Simulation summary

r2SCAN predicts that TiGeO4 (Cmmm) (at 5 GPa) has a unit-cell edge length a of 6.338 Å, a b lattice parameter of 6.374 Å, a c-axis length of 2.890 Å, a density of 5.248 g/cm^3, an average distance from each atom to its closest neighbor of 1.897 Å and a shortest O–neighbor distance in the first coordination shell of 1.889 Å.
PBEsol predicts that YAg2Zn2 (I4/mmm) (+2.4% (110) biaxial strain) has a calculated VBM–CBM gap of 0.00 eV.
PBEsol gives MgZr2Au3 (P4/mmm) a phonon resistivity ρph perpendicular to c at room temperature of 16.70 μΩ·cm, a phonon-limited resistivity along the c axis at room temperature of 31.33 μΩ·cm, a λ of 0.649 and a mean free path of electrons at room temperature of 5.171 nm.
HSE06 predicts that In3GaP3As (Pm) (ε_biax = -2.25% in the (001) plane, all other strains zero) (remark: without LO-TO splitting) has a top zone-centre optical mode of 371 1/cm.
PBEsol predicts that Rb2Ga2Br5Cl (P1) has a conduction-band effective mass of 0.73 m₀.
PBEsol predicts that Sc2RuMg2 (I4/mmm) has a bulk elastic modulus of 64 GPa.
rVV10 predicts that TiPt2Se4Te2 (P-3m1) (+1% strain applied along the [11-20] axis) (remark: without LO-TO splitting) has a top zone-centre optical mode of 246 1/cm.
LDA predicts that In2AlGaP2Sb2 (Cm) has a ΔEf of -0.19 eV per atom.
MS0 predicts that TiTe2 (Fd-3m) has a DOS within ~0.4 eV of EF of 0.381 states/eV per atom.
PBEsol predicts that Ag3ScCl6 (R-3) has a cell volume per atom of 22.6 Å³/atom.
rVV10 gives 1T-TaS2 (+1.2% strain applied along the [11-20] axis) a cell volume per atom of 20.1 Å³/atom. Measurements on unstrained TaS2 (Fmm2) find a volume of 35.06 Å³/atom (diffraction).
PBEsol predicts that NaRb2TlBr6 (R-3) has a cell volume per atom of 33.8 Å³/atom.
HSE06 gives beta-MoGe2 (I4/mmm) (-1.6% strain applied along the [001] axis) a calculated VBM–CBM gap of 0.00 eV. Experimentally, unstrained MoGe2 (phase not stated) has a band gap of 0 eV (metallic, no gap).
HSE06 predicts that MnGe2I6 (C2/m) has a largest on-site spin moment of 4.538 μB.
BEEF-vdW gives Mo3S2Se4 (P-3m1) a DOS within ~0.2 eV of EF of 0.449 states/eV per atom.
SevenNet-l3i5 (machine-learned potential) gives HfAuZn2 (F-43m) a cell volume per atom of 17.0 Å³/atom.